DFT results

GGA-PBE gives a (11-20) slab of gallium aluminum arsenide Ga2AlAs3 [P3m1] (6.1-Å-thick slab) an ionisation energy of 5.14 eV.
GGA-PBE gives zinc-blende indium monoantimonide [F-43m] an E_f of -0.12 eV per atom. When InSb (F-43m) is measured, the formation enthalpy is -7.44 kcal/mol, or -0.161 eV/atom (298 K).
PBE+D3(BJ) predicts that a (010) slab of MgGeP2 (magnesium germanium diphosphide) [Pna21] (16.3-Å-thick slab) has an ionisation energy of 5.24 eV.
GGA-PBEsol gives the (100) surface of TiGeSi [Fdd2] (6.1 Å film) a near-Fermi-level density of states (DOS, window half-width ≈ 0.2 eV) of 0.744 states/eV per atom.
revTPSS predicts that Ge5SSe2Te2 [Cm] (remark: doubtful: it includes the strain energy of another functional's geometry) has an E_f of -0.17 eV per atom.
PBE+rVV10L gives the platinum nickel silicide PtNiSi2 [Pmc21] a near-Fermi-level density of states (DOS, window half-width ≈ 0.2 eV) of 0.231 states/eV per atom.
GGA-PBEsol predicts that Al_{Zn} in zinc-blende ZnSe (substitution level 1/16) has a lattice constant a of 5.675 Å, an average nearest-neighbor distance at the 4-coordinate dopant site of 2.435 Å and a relative change in volume per atom of 1.923 %.
PBE+D3(BJ) gives Se_{P} in ordered AlAs0.5P0.5 [P-4m2] (substitution level 1/8) (remark: doubtful: it includes the strain energy of another functional's geometry) an energy of substitution of 0.61 eV.
PBE+D3 gives a two-dimensional crystal of B4N3P [R-3m] (5-layer) (remark: doubtful) an electron affinity of 3.21 eV.
PET-OMAD-S (machine-learned potential) gives the (100) surface of Rb2S3 [Cmc21] (14.7 Å film) an E_surf of 0.21 J/m².
MACE-MPA-0 (machine-learned potential) gives Ge3ZnO4 [Cmmm] a V/N of 12.9 Å³ per atom.
r²SCAN predicts that a (10-11) slab of AlB2-type molybdenum diboride (6.1-Å-thick slab) has a work function φ of 4.73 eV.
PET-OMat-S (machine-learned potential) gives Au3In intermetallic [Fmmm] a V/N of 18.9 Å³ per atom. Experiment gives Au3In (Pmmn) a volume of 17.98 Å³/atom (diffraction).
PET-OMAD-S (machine-learned potential) predicts that Ti3VCN [Imm2] has a V/N of 12.2 Å³ per atom.
PET-OMat-S+D3(BJ) (machine-learned potential) gives neutral V_{Te} in cesium mercury cadmium telluride Cs4HgCdTe2 [R-3m] (-2% equibiaxial strain in (0001) ∥ cubic {111}, supercell size: 32 atoms, pure elemental reservoirs) a defect formation enthalpy ΔHf of 3.08 eV.
revPBE gives a (11-20) slab of gallium aluminum phosphide GaAl2P3 [P3m1] (3.9-Å-thick slab) a calculated minimum direct band gap of 2.357 eV.
GGA-PBE predicts that a film with its surfaces parallel to the (001) planes of PtCu4 intermetallic (parent-cubic {110} orientation, with a thickness of about 13 Å) has a near-Fermi-level density of states (DOS, window half-width ≈ 0.2 eV) of 0.414 states/eV per atom.
r²SCAN+rVV10 gives MnS (manganous sulfide) [R-3m] a highest spin magnetic moment among all atomic sites of 4.271 μB. Experimentally, MnS (Fm-3m) has an ordered moment of 4.54 μB (powder, for Mn, 4.2 K, neutron diffraction).
GGA-PBEsol gives the (100) surface of Ge3C [P-4m2] (12.7 Å film) a work function φ of 4.44 eV.
LDA predicts that a (11-20) slab of ordered GaP0.5As0.5 [R3m] (9.7-Å-thick slab) has an electron affinity of 4.56 eV.
GGA-PBE gives RuFe [Pm-3m] a near-Fermi-level density of states (DOS, window half-width ≈ 0.2 eV) of 1.422 states/eV per atom, a ⟨vF⟩ of 3.627 10⁵ m/s, a spin polarization around the Fermi energy of -9.93 % and a highest spin magnetic moment among all atomic sites of 2.498 μB.
GGA-PBE predicts that the (110) surface of rock-salt SnSe [Fm-3m] (18.9 Å film) (remark: doubtful: it includes the strain energy of another functional's geometry) has an E_surf of 0.30 J/m².
revPBE gives Br substituting for S in zinc-blende CdS [F-43m] (1 in 16) (remark: doubtful: it includes the strain energy of another functional's geometry) an energy of substitution of 0.49 eV.
LDA gives Cu3Sn [P63/mmc] a near-Fermi-level density of states (DOS, window half-width ≈ 0.2 eV) of 0.251 states/eV per atom.
MACE-MPA-0 (machine-learned potential) predicts that TaNbCN [Cm] has a V/N of 11.3 Å³ per atom.
r²SCAN gives a (10-10) slab of ScHf5 intermetallic [P-62m] (19.1-Å-thick slab) a near-Fermi-level density of states (DOS, window half-width ≈ 0.2 eV) of 0.654 states/eV per atom.
LDA predicts that In substituting for Mg (next to 1 S and 3 Se) in Mg2Cd4S5Se [P3m1] (1 in 6) (remark: doubtful: the moment doesn't fit the electron count, so bands are partly filled on this k-mesh) has a net spin magnetic moment per cell of 0.777 μB and a highest spin magnetic moment among all atomic sites of 0.204 μB.
GGA-PBEsol gives the (0001) surface of GaAlO3 [R-3] (4.4 Å film) an E_surf of 1.21 J/m².
GGA-PBE gives CsKTeCl6 [F-43m] a highest phonon frequency at q = 0 for the cell used in the calculation of 275.8 1/cm and a reciprocal of the direction-averaged inverse hole effective mass of 2.463 m0.
PBE+D3(BJ) gives a two-dimensional crystal of Bi3SbSe3Te3 [Cm] (1L) an E_f of -0.20 eV per atom.
LDA predicts that a two-dimensional crystal of MoSeTe [P-3m1] (4-layer) has an ionisation energy of 5.09 eV.
GGA-PBE gives goethite (HFeO2) [Pnma] a highest spin magnetic moment among all atomic sites of 3.665 μB. As measured, it has an ordered moment of 4 μB (α (goethite), for Fe).